Computed values

According to DFT-PBEsol, Ta2W3Ni (R-3m) has a bulk elastic modulus of 263 GPa. According to DFT-PBEsol, Ag2HgSiTe4 (I-42m) has a bulk elastic modulus of 48 GPa. At the DFT-PBEsol level, Hg3NCl3 (Pm) shows a bulk elastic modulus of 31 GPa. According to DFT-HSE06, W3Mn (Fm-3m) has a bulk elastic modulus of 237 GPa. At the PET-OMAD-S (machine-learned potential) level, Y2ZnSb4 (P-4m2) shows a bulk elastic modulus of 63 GPa. At the DFT-HSE06 level, Sr2MgAl (P4mm) shows a bulk elastic modulus of 22 GPa. At the SevenNet-l3i5 (machine-learned potential) level, MgCdZnMoO6 (R3) shows a bulk elastic modulus of 123 GPa. At the DFT (LDA) level, AgIn3P2Se2 (P-4m2) shows a bulk elastic modulus of 64 GPa. According to PET-OMat-S (machine-learned potential), Sn6SSe4Te (P3m1) has a bulk elastic modulus of 31 GPa. According to DFT-PBEsol, ScMn3Pb2 (P-3m1) (remark: not the ground state) has a bulk elastic modulus of 90 GPa. At the DFT-PBEsol level, Ga2Al3P2Bi3 (R3m) shows a bulk elastic modulus of 54 GPa. According to PET-MAD-S 1.6 (machine-learned potential), RbLiZrF6 (P312) has a bulk elastic modulus of 28 GPa. At the EAM (force field) level, Ti4PdAg (Cmmm) (remark: doubtful: it relaxed to a cell whose proportions differ from the given one's by over 8%) shows a bulk elastic modulus of 108 GPa. At the DFT-PBEsol level, KSrHgP (F-43m) shows a bulk elastic modulus of 34 GPa. At the MACE-MPA-0 (machine-learned potential) level, Nb6C2ON3 (Cm) (remark: doubtful: it relaxed to a cell whose proportions differ from the given one's by over 8%) shows a bulk elastic modulus of 256 GPa. At the DFT-PBEsol level, SrVNiAs2 (I-4m2) shows a bulk elastic modulus of 74 GPa. At the DFT-PBEsol level, Ba2HfS2Se2 (I4/mmm) shows a bulk elastic modulus of 59 GPa. According to DFT-HSE06, Ta4FeCo (I422) has a bulk elastic modulus of 237 GPa. According to DFT-r2SCAN, MgHgSeTe (Cm) has a bulk elastic modulus of 43 GPa. At the PET-OMat-S (machine-learned potential) level, Hf2ZrNbN4 (P4mm) shows a bulk elastic modulus of 255 GPa. At the DFT (LDA) level, LiSrCuF6 (P312) shows a bulk elastic modulus of 75 GPa. According to DFT-PBEsol, AlNb2W3 (P4/mmm) has a bulk elastic modulus of 232 GPa. At the SevenNet-0 (machine-learned potential) level, AgGaO2 (I-42d) (remark: doubtful: the cell is unstable against strain in DFT) shows a bulk elastic modulus of 100 GPa. Experimentally, AgGaO2 (delafossite, R-3m) has a bulk modulus of 172 GPa (powder, high-pressure X-ray diffraction). At the PET-OMAD-S (machine-learned potential) level, SnSiGe3 (C2/m) shows a bulk elastic modulus of 61 GPa. At the SevenNet-l3i5 (machine-learned potential) level, SrPbAlTaO6 (F-43m) shows a bulk elastic modulus of 173 GPa. At the DFT-HSE06 level, Sr2Mg2CdAgSn4 (C222) shows a bulk elastic modulus of 45 GPa. According to DFT-PBEsol, Pb2HfZrO6 (P1) has a bulk elastic modulus of 110 GPa. At the optPBE-vdW level, Fr2MoAgI6 (Fm-3m) shows a bulk elastic modulus of 21 GPa. According to PET-OMat-S (machine-learned potential), Cs2TeCl4Br2 (I4/mmm) has a bulk elastic modulus of 8 GPa. According to SevenNet-l3i5 (machine-learned potential), SnB2TiS6 (R-3) has a bulk elastic modulus of 44 GPa. At the rVV10 level, MgSbO2F (P21/m) shows a bulk elastic modulus of 61 GPa. According to PET-OMAD-S (machine-learned potential), Sc2ZnAl3 (P63/mmc) has a bulk elastic modulus of 82 GPa.